[HSE06 hybrid DFT] TaRh₂Zn (P4/mmm): calculated band gap = 0.00 eV
[evGW@r2SCAN] BaSbO₃ (R-3), -0.75% biaxial strain in the (11-20) plane: calculated band gap = 1.86 eV [experimental value: unstrained BaSbO3 (breathing-distorted cubic perovskite, Fm-3m): smallest direct gap 2.54 eV (powder, 300 K, diffuse reflectance spectroscopy)]